Crystal & Space group & System & measured & Functional & Remark & Result \\
\hline
Cs2ZrSe3 & Cmcm & Nb substituting for Zr, 1 in 4 & - & DFT-r2SCAN & doubtful & calculated largest spacing between adjacent energy levels near the Fermi level 0.918 eV \\
Ca8Mg2Rh & - & (001) film, about 13 Å thick (on the ordered crystal's own axes) & - & TASK & - & E$_{vac}$ − E$_F$ 2.68 eV \\
TaMo & P4/nmm & - & - & HSE12s & - & electronic density of states near the Fermi level (within about 0.2 eV) 0.628 states/eV per atom \\
MgZrSb & P4/nmm & - & - & SOGGA & - & stiffness matrix element C33 168.2 GPa; stiffness matrix element C44 31.78 GPa; Voigt-Reuss-Hill Poisson ratio ν$_{VRH}$ 0.281; polycrystalline P-wave velocity 4.728 km s⁻¹; transverse elastic wave velocity in the polycrystal 2.610 km s⁻¹; Debye temperature from elastic constants 306.5 K \\
pseudo-hollandite TlCr$_5$Se$_8$ & - & Se$_{\mathrm{Cr}}^{×}$ (site 1 of 3), 28-site supercell, all Δμ = 0 relative to the elemental phases & - & SCAN+rVV10 & doubtful: it includes the strain energy of another functional's geometry & E$_{form}$ 3.45 eV \\
Ba$_2$MnN$_4$ & Fmmm & - & - & DFT-HSE06 & doubtful & maximum spin magnetic moment on a single atom 2.991 μB \\
ordered ZrPtSn$_{0.25}$Ge$_{0.25}$Si$_{0.5}$ & Pm & - & - & DFT-r2SCAN & - & transverse elastic wave velocity in the polycrystal 2.657 km s⁻¹; Debye temperature from elastic constants 327.1 K \\
La$_2$Au$_3$GaAl$_4$ & C222 & Lu$_{\mathrm{La}}$, sublattice concentration 1/6 & - & DFT-HSE06 & - & electronic density of states near the Fermi level (within about 0.4 eV) 0.351 states/eV per atom \\
SrMgAgSn$_2$ & I$\bar{4}$m2 & - & - & DFT-PBEsol & - & bulk modulus 50 GPa \\
Cd3Zn2Se2Te3 & R3m & (11-20) surface, 8.7 Å film & - & BEEF-vdW & - & IP 5.65 eV \\
Na3Ba3SbBi2 & P-62m & - & - & BEEF-vdW & - & formation energy per atom -0.81 eV/atom \\
Ca$_2$Pd$_2$Si & Fdd2 & - & - & DFT-PBEsol & - & electronic density of states near the Fermi level (within about 0.4 eV) 0.414 states/eV per atom \\
TiNi$_3$Al$_4$ & I4/mmm & (100) surface plane, film thickness 5.8 Å & - & DFT-PBEsol & - & electronic density of states near the Fermi level (within about 0.2 eV) 0.952 states/eV per atom; maximum spin magnetic moment on a single atom 0.000 μB \\
FeCo$_4$Pt & P6/mmm & - & - & DFT-r2SCAN & - & magnetic moment per atom 1.80 μB per atom \\
monoclinic LaTaO$_4$ & - & C$_{\mathrm{O}}$ (site 3 of 4), 3.12% C substitution & - & DFT-r2SCAN & - & total spin moment per cell 2 μB; maximum spin magnetic moment on a single atom 1.080 μB \\
Co3Zn & P-6m2 & (11-20) surface, 7.5 Å film & - & DFT-HSE06 & - & calculated band-gap energy 0.00 eV \\
Ni3Si & Pm-3m & Pd substituting for Ni, 1 in 24 & - & r²SCAN+rVV10 & - & electronic density of states near the Fermi level (within about 0.4 eV) 0.595 states/eV per atom \\
ordered Ba$_{0.5}$Sr$_{0.5}$LaF$_5$ & I4/mmm & - & - & DFT-HSE06 & - & formation energy per atom -4.19 eV/atom \\
Zr$_4$AuAs & P4/mcc & Nb$_{\mathrm{Zr}}$, sublattice concentration 1/16 & - & DFT-r2SCAN & - & ΔE$_{sub}$ 0.75 eV \\
Pb$_3$S$_2$Se & Immm & (001) surface plane, film thickness 12.7 Å & - & DFT (LDA) & - & electron affinity 3.79 eV \\
V4SnC2Se & P-6m2 & B substituting for C, 1 in 8 & - & HSE12 & - & electronic density of states near the Fermi level (within about 0.4 eV) 0.281 states/eV per atom \\
NiSi & C2/m & - & NiSi (Pnma): volume 12.09 Å³/atom (diffraction) & PET-OMat-S (machine-learned potential) & - & mean atomic volume 12.2 Å^3/atom \\
La$_3$RhAl$_3$Ge$_2$ & P$\bar{6}$2m & - & - & DFT-r2SCAN & - & lattice constant a 7.298 Å; c 4.403 Å; crystallographic density D$_x$ 6.098 g/cm^3; average distance from each atom to its closest neighbor 2.859 Å; minimum nearest-neighbour distance 2.718 Å \\
BeHg$_3$S$_4$ & I$\bar{4}$2m & (100) surface plane, film thickness 11.2 Å & - & DFT-PBEsol & - & IP 6.29 eV \\
VMo$_3$ & Fm$\bar{3}$m & - & - & DFT-PBEsol & without LO-TO splitting & highest Γ-point phonon frequency 279 1/cm \\
CuMnGaS$_3$ & P1 & - & - & DFT-PBEsol & - & maximum spin magnetic moment on a single atom 3.896 μB \\
BaCrO4 & Cmcm & (001) surface, 11.9 Å film & - & v2-sregTM & - & electron affinity 4.31 eV \\
Mg$_5$HfAg$_4$ & P4/mmm & (110) surface plane, film thickness 8.9 Å & - & r²SCAN+SOC & - & E$_{vac}$ − E$_F$ 3.91 eV \\
BaCuSb & P63/mmc & (11-20) surface, 6.8 Å film & - & DFT-r2SCAN & - & surface energy σ 0.72 J/m2 \\
RuNi$_5$Al$_6$ & Cmmm & (010) surface plane, film thickness 18.4 Å & - & DFT (LDA) & - & electronic density of states near the Fermi level (within about 0.2 eV) 0.485 states/eV per atom \\
ordered In$_{0.5}$Ga$_{0.5}$As$_{0.5}$Sb$_{0.5}$ & P222$_1$ & (110) surface plane, film thickness 17.3 Å & - & HSE12+SOC & - & calculated direct band gap 1.014 eV \\
Ti4IrRh & P4/mmm & - & - & PET-OMAD-S (machine-learned potential) & without LO-TO splitting & highest Γ-point phonon frequency 335 1/cm \\